We ran HSE06+D3 on GaSCl (space group P2₁/m, monoclinic) and found that its average volume per atom is 25.7 A^3/atom. When TaNb5N10 (space group Cm) is calculated with PET-OMat-S (machine-learned potential), the arithmetic mean of the Voigt and Reuss shear moduli is 85.30 GPa, the polycrystalline Young's modulus (Hill) is 225.4 GPa, the ω_max(Γ) of the simulation cell is 830.9 1/cm, the energy of mixing ΔE_mix (reference states: Ta₃N₅ and Nb₃N₅, both in space group Cmcm) is 1.201 meV per atom, the VRH Poisson's ratio is 0.321 and the longitudinal wave speed c_L in a polycrystal is 7.254 km/s. When YBiO₃ (space group R3c, rhombohedral) is calculated with LDA, the ⟨ε_∞⟩ is 5.313, the directionally averaged long-wavelength refractive index is 2.305 and the refractive index difference n_e − n_o is -0.044. We ran GFN1-xTB (tight binding) on Ga₇P₂As₅ (space group R3m, rhombohedral) and found that its average volume per atom is 23.5 A^3/atom. When KIrS2 (space group P-3m1) is calculated with WC, the average volume per atom is 20.0 A^3/atom. We ran PBEsol on CoAlGe (space group P4/nmm, tetragonal) (under biaxial strain of -1% in the (110) plane) and found that its calculated band gap is 0.00 eV. When CsErS₂ (space group R3̄m, rhombohedral) ((0001) plane strained biaxially by +2.4%, remaining dimensions unchanged) is calculated with r2SCAN0, the magnetization M is 0.75 μ_B/atom. We ran HSEsol on Fe₂Co₂PtNi (space group P4/mmm, tetragonal) (remark: without LO-TO splitting) and found that its ω_max(Γ) is 300 1/cm. We ran PBEsol on IrZnGa (space group P6̄2m, hexagonal) and found that its average volume per atom is 14.4 A^3/atom. We ran PBEsol on Ag2ZnCl4 (space group I-42m) (remark: without LO-TO splitting) and found that its ω_max(Γ) is 286 1/cm. When Ca2V2O7 (space group P-1) (-1.5% uniaxial strain along [010]) is calculated with PBEsol (remark: without LO-TO splitting), the ω_max(Γ) is 935 1/cm. When InGa2P3 (space group Cmc21) (+2.4% biaxial strain in the (100) plane, other dimensions held) is calculated with HSE06, the calculated minimum direct band gap is 1.675 eV. When Ba₂Mg₃Al (space group R3̄m, rhombohedral) is calculated with HISS, the average volume per atom is 31.9 A^3/atom. Experimentally, Ba2Mg3Al (P63/mmc) has a volume of 29.41 Å³/atom (293 K, diffraction). We ran r2SCAN on SnGe₃ (space group Cm, monoclinic) and found that its enthalpy of formation is 0.04 eV atom⁻¹. We ran LDA on CsRb₃TlBr₅ (space group P1, triclinic) (remark: doubtful: it includes the strain energy of another functional's geometry) and found that its enthalpy of formation is -1.78 eV atom⁻¹. We ran r2SCAN+SOC on Ti₃HfIn₂ (space group P4/mmm, tetragonal) and found that its average volume per atom is 19.4 A^3/atom. When FrRb3Se2 (space group P-4m2) is calculated with PBEsol, the ⟨ε_∞⟩ is 3.598 and the directionally averaged long-wavelength refractive index is 1.897. We ran PET-OMat-S (machine-learned potential) on ScInPbCl₆ (space group P312, trigonal) and found that its enthalpy of formation is -1.72 eV atom⁻¹. When Rb4ClBr3 (space group Pm-3m) is calculated with r2SCAN+SOC, the hole eff. mass (directional harmonic avg.) is 1.503 m0. When B2 VRu (space group Pm3̄m, cubic) (under biaxial strain of +1% in the (110) plane) is calculated with GW (G0W0@PBE), the average DOS within approximately ±0.2 eV of the Fermi level is 1.702 states/eV per atom and the average v_F is 2.628 10⁵ m/s. When Al₄PSb₃ (space group I4̄2m, tetragonal) is calculated with DD-RSH-CAM, the calculated minimum direct band gap is 1.655 eV. When HgCd₃ZnTe₅ (space group R3m, rhombohedral) is calculated with PBEsol (remark: doubtful: the gap is so narrow that the bands may be inverted), the hole eff. mass (directional harmonic avg.) is 0.068 m0. We ran GW (G0W0@r2SCAN) on SrS (space group R3m, rhombohedral) and found that its calculated minimum direct band gap is 4.821 eV. As measured, SrS (NaCl type, Fm-3m) has a smallest direct gap of 4.83 eV (single crystal, 2 K, direct gap at X point). We ran HSE06 on In₄AsSb₃ (space group Pmm2, orthorhombic) and found that its enthalpy of formation is -0.25 eV atom⁻¹. When L12 PtNi₃ is calculated with r2SCAN, the average volume per atom is 11.9 A^3/atom. When BaCd₂N₂ (space group P3̄m1, trigonal) is calculated with r2SCAN+rVV10, the calculated band gap is 0.25 eV. When BaAuAs₂ (space group Cmcm, orthorhombic) is calculated with r2SCAN, the mass per unit volume is 7.993 g/cm³, the mean distance to the closest neighbouring atom is 2.827 Å, the cell length a is 4.855 Å, the cell parameter along the b axis is 17.48 Å, the c-axis lattice parameter is 4.742 Å and the Au-site bond length averaged over the 5 nearest neighbours is 2.659 Å. When Ca2InO3F (space group P4/nmm) is calculated with HSE06, the mass per unit volume is 4.271 g/cm³, the mean distance to the closest neighbouring atom is 2.117 Å, the cell length a is 4.067 Å, the c-axis lattice parameter is 12.32 Å and the mean first-shell distance ⟨R⟩ for the Ca site is 2.337 Å. We ran HSE06 on In₃Ga₂Al₂As₇ (space group R3m, rhombohedral) (at the lattice parameters of In₃Ga₂Al₂P₇) and found that its calculated minimum direct band gap is 1.330 eV. When HfTa3P2 (space group I4mm) is calculated with WC (remark: doubtful: it includes the strain energy of another functional's geometry), the enthalpy of formation is -0.72 eV atom⁻¹. When In₄N₂PAs (space group Pmm2, orthorhombic) is calculated with HISS, the average volume per atom is 20.2 A^3/atom. We ran r2SCAN on GaB₄N₃P₂ (space group Cm, monoclinic) and found that its average volume per atom is 9.4 A^3/atom.